Calculations on Mg2Cd3SeS4 in Cm with DFT-HSE06 yield a calculated VBM–CBM gap of 2.81 eV.
With PET-OMat-S (machine-learned potential), we obtain for Mn4Pt4BiSb3 in P-43m a polycrystalline P-wave velocity of 3.755 km/s, a polycrystalline shear wave velocity of 1.838 km/s and a Debye temperature from elastic constants of 224.6 K.
With r2SCAN+SOC, we obtain for W4Rh in R-3m (on the lattice of Nb4Rh) a DOS within ~0.2 eV of E_F of 1.222 states/eV per atom.
Calculations on PbSi3C3Sn in Pm (-2% biaxial strain in the (001) plane) with r2SCAN+rVV10 yield a DOS within ~0.2 eV of E_F of 0.290 states/eV per atom, a strain energy of 10.56 meV per atom and an average of the two in-plane principal stresses (tension taken as positive) of -5.495 GPa.
With DFT-HSE06, we obtain for rhombohedral Cd3BeTeS3 in R3m (remark: without LO-TO splitting) a maximum zone-center phonon frequency (no LO-TO splitting) of 450 1/cm.
With DFT-HSE06, we obtain for trigonal Ta2PbBa3O9 in P-3m1 an E_f of -2.77 eV per atom.
With sX-LDA, we obtain for cubic PdRb2H6 in Fm-3m a calculated VBM–CBM gap of 3.72 eV.
With PET-OMat-S (machine-learned potential), we obtain for tetragonal SnCd3Se4 in I-42m a volume of 32.1 A^3/atom.
With DFT-PBEsol, we obtain for orthorhombic ordered Ta0.5Nb0.5P in Pmm2 (-1.5% (010) biaxial strain) (remark: without LO-TO splitting) a maximum zone-center phonon frequency (no LO-TO splitting) of 411 1/cm.
Calculations on monoclinic ordered Si1.5Ge0.5C3 in Cm (-1.5% (100) biaxial strain) with DFT-r2SCAN yield a strain energy of 7.300 meV per atom and an average of the two in-plane principal stresses (tension taken as positive) of -7.854 GPa.
Calculations on CaCuAl in P4/nmm (on the lattice of CaPtAl) with DFT-PBEsol yield a ρ(300 K) of 11.5 μΩ-cm.
With DFT-r2SCAN, we obtain for MoAu3 in P63/mmc a mass density of 16.70 g/cm3, a ⟨d_NN⟩ of 2.812 angstrom, a lattice parameter along the a axis of 5.897 angstrom, a lattice parameter c of 4.537 angstrom and an average Au-site bond length (12 nearest neighbors) of 2.897 angstrom.
Calculations on orthorhombic Si3GeSn2 in Imm2 with DFT-r2SCAN yield a lattice parameter along the a axis of 4.123 angstrom, a cell length b of 4.132 angstrom, a lattice parameter c of 17.69 angstrom, a mass density of 4.345 g/cm3, a ⟨d_NN⟩ of 2.484 angstrom and a mean nearest-neighbour (NN) distance of germanium for a coordination number of 4 of 2.532 angstrom.
Calculations on Ca2Co3Au in R-3m (-1% biaxial strain in the (10-10) plane) with HISS yield a DOS within ~0.2 eV of E_F of 0.277 states/eV per atom, a DOS spin polarization near E_F of 6.01 % and a largest single-site spin moment (m_max) of 1.924 μB.
Calculations on rhombohedral PbSe in R-3m with rev-vdW-DF2 yield a volume of 30.2 A^3/atom. Experiment gives PbSe (Fm-3m) a volume of 28.67 Å³/atom (298 K, diffraction).
Calculations on tetragonal IrLiK2Cl6 in I4/m (using the Rb2LiIrCl6 cell parameters) with DFT-PBEsol (remark: without LO-TO splitting) yield a maximum zone-center phonon frequency (no LO-TO splitting) of 330 1/cm.